First-principles data

## Ca3NiGa3Si2 (#189)
r2SCAN meta-GGA results
volume: 19.2 Å³ per atom

## Ba5BiAs2 (I4/mcm)
r²SCAN+rVV10 results
volume: 39.5 Å³ per atom

## C17H12N2 (#2)
r²SCAN+rVV10 results
volume: 9.8 Å³ per atom

## Zr13Zn2 (#2)
r2SCAN meta-GGA results
volume: 22.1 Å³ per atom

## K3InSb2 (Ibam)
r²SCAN+rVV10 results
volume: 38.9 Å³ per atom

## PtPo (#166)
r²SCAN+rVV10 results
volume: 24.8 Å³ per atom

## Ag2CuTeSe4 (#82)
r²SCAN+rVV10 results
volume: 25.9 Å³ per atom

## RbZnAlAs2 (Cmme)
r²SCAN+rVV10 results
volume: 26.6 Å³ per atom

## Ta4NbSe10 (R3m)
r²SCAN+rVV10 results
volume: 22.4 Å³ per atom

## C16H14Cl2N2 (P-1)
r²SCAN+rVV10 results
volume: 9.8 Å³ per atom

## CrSnV3Te8 (R3m)
r²SCAN+rVV10 results
volume: 28.0 Å³ per atom

## Cs2MnRhH6 (P-3m1)
r2SCAN meta-GGA results
volume: 18.2 Å³ per atom

## SrRuSn4 (#140)
r2SCAN meta-GGA results
volume: 26.8 Å³ per atom

## BaZnGa3 (#107)
r2SCAN meta-GGA results
volume: 22.1 Å³ per atom

## CuGa2Te4 (#111)
r²SCAN+rVV10 results
volume: 28.9 Å³ per atom

## C3H5KN2O5 (#58)
r²SCAN+rVV10 results
volume: 9.9 Å³ per atom
observed: volume = 10.72 Å³/atom (296 K, diffraction)

## Yb3O4Br (Cmcm)
r2SCAN meta-GGA results
volume: 16.4 Å³ per atom

## C7H13N5 (P-1)
r²SCAN+rVV10 results
volume: 7.8 Å³ per atom

## α-copper(II) arsenate (#14)
r2SCAN meta-GGA results
volume: 11.3 Å³ per atom
observed: volume = 11.37 Å³/atom (diffraction)

## YScRuAg (P4mm)
r2SCAN meta-GGA results
volume: 19.9 Å³ per atom

## YbCo3P2 (#59)
r2SCAN meta-GGA results
volume: 12.7 Å³ per atom

## CrNpCl6 (#12)
r²SCAN+U+rVV10 results
volume: 25.6 Å³ per atom

## Cs2SnSbH (P21/m)
r²SCAN+rVV10 results
volume: 37.9 Å³ per atom

## Rb2CdCl2F2 (#139)
r²SCAN+rVV10 results
volume: 23.1 Å³ per atom